With r²SCAN, with independent particles, we obtain for TiWSi4 (space group P4/mmm) a film extinction coefficient at 365 nm of 2.35 and an index of refraction of the film at 365 nm of 3.65.
Calculations on Zn5SeS4 (space group I-4) (temperature: 300) with Boltzmann equation in the hybrid HSE06 yield an average lattice thermal conductivity at 300 K from the Boltzmann transport equation (HSE06) of 22.81 W m-1 K-1, a HSE06 Boltzmann-transport lattice thermal conductivity κ_l along the poorest-conducting direction at 300 K of 21.58 W m-1 K-1, an anisotropy factor κ_lat(max)/κ_lat(min) at T = 300 K from the BTE with the HSE06 hybrid functional of 1.09, an average phonon broadening relative to mode frequency at 300 K from the BTE with the HSE06 hybrid functional of 1.60 % and a ratio of coherences' conductivity κ_C to total lattice thermal conductivity at 300 K (Boltzmann equation, HSE06) of 1.00 %.
Calculations on CaSnTe2 (space group C2/m) with r²SCAN+rVV10 yield a D_calc of 5.33 g cm⁻³, an energy relative to competing phases of 32 meV/atom and a cohesive energy of 3.74 eV per atom.
Experimentally, ZrSiO4 (I41/amd) has a volume of 10.88 Å³/atom (diffraction). With PBE0, we obtain for ZrSiO4 (space group I41/amd) an atomic volume of 10.9 A^3/atom.
Calculations on Na5VS4 (space group Pbca) with HSE06 hybrid DFT yield a theoretical band gap of 2.77 eV.
Calculations on La2YTa3O12 (space group C2/c) with a learned potential, harmonic, on a structure that the potential relaxed and DFT didn't yield a minimum optical mode frequency at Γ from a machine-learning force field (MLFF, imaginary modes negative) of 83 cm⁻¹, a MLIP highest zone-center phonon frequency without the non-analytical correction of 816 cm⁻¹, a lowest vibrational wavenumber among modes that double the unit cell (machine-learned force field, negative when imaginary) of 45 cm⁻¹, a largest imaginary phonon frequency from a machine-learning potential (given as negative, 0 if none) of 0 cm⁻¹, a maximum phonon frequency (machine-learning potential) of 855 cm⁻¹ and an average phonon frequency from a machine-learning interatomic potential of 358 cm⁻¹.
With r2SCAN meta-GGA, we obtain for the (10-1) surface of HgGaAlGeP4 (space group P21) an E_surf of 0.64 J/m^2.
With r2SCAN meta-GGA, we obtain for Ca2HfTaO6 (space group P21/c) a D_calc of 7.14 g cm⁻³, an energy relative to competing phases of 85 meV/atom, a cohesive energy of 6.89 eV per atom and a density of states at the Fermi energy of 0.14 per eV per atom.
Calculations on HgSe3 (space group C2) (temperature: 300) with r²SCAN+rVV10 yield a r2SCAN BTE lattice thermal conductivity along c at 300 K of 1.05 W m-1 K-1.
Calculations on Na2TlBi3 (space group P-3m1) with r²SCAN+rVV10 yield an incompressibility of 22 GPa.
With phonons at Γ and the response to a field (r²SCAN+rVV10), we obtain for GeSiTe3 (space group P-3) (temperature: 600, bands: hse06, carriers: electrons, doping: 19) a static dielectric constant used in AMSET of 10.3 and an effective polar phonon frequency in energy units of 30 meV.
With HSE06 hybrid DFT, we obtain for MgVO2 (space group P4/mmm) (temperature: 300) a four-phonon scattering fraction for heat-carrying phonons at 300 K (BTE, HSE06) of 10.0 % and a phonon mean-free-path at a normalised accumulated thermal conductivity of 0.5 at 300 K (Peierls–Boltzmann equation, HSE06) of 38.3 nm.